DFT results

At the DFT (LDA) level, KSe$_2$Ta (space group P6$_3$/mmc, hexagonal) shows a K$_0$ of 73 GPa.
At the DFT (r2SCAN) level, Al$_5$Cu$_3$NiRu (space group P4mm, tetragonal) shows a formation energy of -0.5 eV/atom.
According to DFT-PBEsol, Mo$_5$N$_3$W (space group P3m1, trigonal) (+3% biaxial strain in the (0001) plane) has a V/N of 12 A^3/atom.
At the r²SCAN+rVV10 level, Cu$_5$Ni$_4$ (space group I4/mmm, tetragonal) shows a V/N of 11 A^3/atom.
At the rVV10 level, Al$_3$Cr$_4$Ta (space group P4/mmm, tetragonal) shows a density of states within about 0.2 eV of the Fermi energy of 0.691 states/eV per atom, a spin polarization ratio near the Fermi energy of -7.92 %, a maximum spin magnetic moment on a single atom of 2.478 μB, a magnetocrystalline anisotropy K per atom (K > 0 for an easy axis) of 0.387 meV/atom, a K$_u$ of 4.322 MJ/m³ and an orbital part of the moment on the most strongly magnetic element of -0.023 μB.
According to mBJ, ZrSnSi2O8 (space group I-4) (+3% biaxial strain in the (001) plane, other dimensions held) (remark: doubtful) has a hole effective mass (harmonic mean over directions) of 2.157 m_0.
According to DFT (r2SCAN), CoGe$_4$La$_2$Pt$_3$ (space group P$\bar{4}$m2, tetragonal) (spins alternating (001) planes) has a density of states within about 0.4 eV of the Fermi energy of 0.469 states/eV per atom and a maximum spin magnetic moment on a single atom of 1.362 μB.
Measurements on unstrained Cu2GeSe3 (Cc) find a volume of 21.48 Å³/atom (293 K, diffraction). According to PET-OMat-S (machine-learned potential), orthorhombic Cu$_2$GeSe$_3$ (space group Imm2, orthorhombic) (+2.25% uniaxial strain along [010]) has a V/N of 23 A^3/atom.
According to PBEsol0, La$_4$Mg$_4$N$_4$O$_3$S (space group Cm, monoclinic) (+4.5% biaxial strain in the (001) plane, other dimensions held) has a calculated E$_g$^dir of 2.646 eV.
At the BLYP level, HfNbSn$_2$TaZr (space group Aem2, orthorhombic) (remark: doubtful: it includes the strain energy of another functional's geometry) shows a formation energy of -0.1 eV/atom.
At the DFT-PBEsol level, Cu$_3$Mn$_2$Zr (space group P4/mmm, tetragonal) shows a total magnetic moment per atom of 0.0 μ_B/atom.
According to PET-OMat-S (machine-learned potential), Co$_4$NbTi (space group F$\bar{4}$3m, cubic) has a V/N of 12 A^3/atom.
According to DFT-PBEsol, La2AsN (space group P4/mmm) has a V/N of 24 A^3/atom.
At the MACE-MPA-0 (machine-learned potential) level, CoIrPd$_2$Sc$_4$ (space group R$\bar{3}$m, rhombohedral) shows a V/N of 17 A^3/atom.
According to DFT-PBEsol, InO$_8$ScSe$_2$ (space group P$\bar{3}$m1, trigonal) has a k (193 nm) of 0.936.
According to DFT-PBEsol, Cu$_2$GeS$_4$Zn (space group Aem2, orthorhombic) has a relative energy E$_{rel}$ (reference: I$\bar{4}$ ordering) of 7.784 meV/atom.